Simulation summary

compound  space group  case  lab value  functional  result
TiMoS4  Cm  sheet, 2 layers  -  DFT-LDA  VBM depth below vacuum 6.35 eV
HgZn4SSe4  F222  -  -  optPBE-vdW  strong-absorption onset (α = 10 μm⁻¹) 1.820 eV; optical reflectivity at a wavelength of 589 nm 25.83 %; 589 nm refractive index 2.906; extinction coefficient at 589 nm 0.645; 193 nm refractive index 1.955; extinction coefficient at 193 nm 1.762
1T-Se$_2$Zr  P$\bar{3}$m1  -  -  rev-vdW-DF2  volume per atom 25.2 Å3/atom
AlBaPd$_2$  R$\bar{3}$m  -  -  r2SCAN+rVV10  average DOS within approximately ±0.4 eV of the Fermi level 0.426 states/eV per atom
cubic AlO$_3$Pr  -  -  AlO3Pr (R-3c): volume = 10.78 Å³/atom (diffraction)  r2SCAN meta-GGA  volume per atom 10.5 Å3/atom
Al$_3$Ga$_8$  C2/m  -  -  r2SCAN meta-GGA  a-axis length 8.889 angstrom; unit-cell parameter b 3.997 angstrom; c-axis length 11.05 angstrom; density 5.632 g/cc; average distance from each atom to its closest neighbor 2.813 angstrom; conventional unit cell angle β 106.5 degrees
CN$_2$Nb$_3$  P2$_1$  (010) surface plane, 15.6 Å thin film  -  TASK  theoretical energy band gap 0.00 eV
UIrAl  P-62m  (10-10) surface, 5.9 Å film  -  DFT (PBEsol)  total magnetic moment per atom 0.71 μB per atom